Simulation summary

crystal, space group, case, method, result, experimental value
palladium ditelluride, P-3m1, -, vdW-DF-cx, exfoliation energy per unit area 48.5 meV/Å^2, -
Fe₆Ge₅, C2/m, -, r2SCAN+rVV10, calculated energy band gap 0.00 eV, -
La₆GaSi₂, P-62m, -, r2SCAN+rVV10, bulk modulus K 53 GPa, -
312 MAX phase Ti₃SnC₂, -, -, r2SCAN+rVV10, mean atomic volume 13.2 A^3/atom, -
ordered Sn₀.₅Ge₀.₅O₂, Cmmm, Cu interstitial, "the study of a defect (r2SCAN, against HSE06's band edges)", ΔHf of the defect at EF = E_VBM + Eg/2 in its most favorable growth limit 1.36 eV; interstitial E_f at EF = Eg/2 (elemental chemical potential) 1.36 eV, -
Ba₃CaZr₄O₁₂, I4mm, -, r2SCAN+rVV10, theoretical density 5.83 g/cc; formation energy with respect to competing phases 36 meV per atom; energy of cohesion 6.98 eV atom⁻¹, -
Bi2SeS2, Pnma, -, r2SCAN+rVV10, calculated Eg (direct) 1.33 eV, -
NbCoB₂, Pnma, "(410) surface, NM calculation", GGA-PBEsol, electron work function 4.53 eV, -
MnOCl, P21/m, (001) surface, r2SCAN+rVV10, ionization potential (IP) 7.17 eV, -
Ag₂HgGeSeS₃, Cm, "neutral S-site vacancy, S-rich", r2SCAN+rVV10, E_f 1.45 eV, -
ordered Cd₀.₈Zn₀.₂S, I-4, "neutral Cd-site vacancy, Cd-rich", r2SCAN+rVV10, E_f 4.26 eV, -
olivine-type dilithium tetrachlorozincate, -, -, r2SCAN+rVV10, modulus of rigidity 15 GPa; Young's modulus of elasticity 38 GPa, -
Pb₈BiIn₁₅O₄₀, Cm, -, HSE06 hybrid DFT, calculated energy band gap 1.02 eV, -
CaAs2O6, P-31m, (10-12) surface, r2SCAN meta-GGA, surface energy 0.95 J m-2, -
copper, -, (311) surface, r2SCAN+rVV10, electron work function 4.55 eV, work function = 4.42 eV ((311) face)
Mg₃Zr₅, Pmm2, (001) surface, "BEEF-vdW, on RPBE's structures", O adsorption energy (BEEF-vdW) -2.77 eV, -
NaZn4As3, R-3m, -, r2SCAN meta-GGA, E_form -0.36 eV atom⁻¹, -
ThCu₃, P6₃/mmc, -, r2SCAN meta-GGA, mean atomic volume 17.9 A^3/atom, -
Sb₂Si₃O₉, P6₃/m, P atom occupying a Si lattice site, the study of a defect in HSE06 (with r2SCAN+rVV10's lattice and size correction), "defect acceptor charge transition level (CTL) relative to EV from the HSE06 hybrid functional 4.11 eV; distance of the deepest charge transition level from the closer band edge, calculated with HSE06 1.45 eV; dopant donor level below the CBM (HSE06) 1.45 eV", -
CsAuSe2, P4/mbm, -, HSE06 hybrid DFT, calculated Eg (direct) 2.11 eV; calculated Eg (with SOC) 1.77 eV, -
As₂Se₂S, Pnma, (301) surface, r2SCAN+rVV10, surface energy 0.26 J m-2, -
Cu3Au-type Pt₃Zn, -, neutral Pt-site vacancy, r2SCAN with the RPA's correction, RPA-corrected platinum vacancy formation energy 1.74 eV, -
lanthanum magnesium titanate, P2₁/c, (010) surface, r2SCAN meta-GGA, E_ads(H) on an anion 0.42 eV, -
Bi₂FeO₆, P321, -, r2SCAN+U, theoretical density 8.14 g/cc; formation energy with respect to competing phases 42 meV per atom; electronic DOS g(EF) 0.19 per eV per atom, -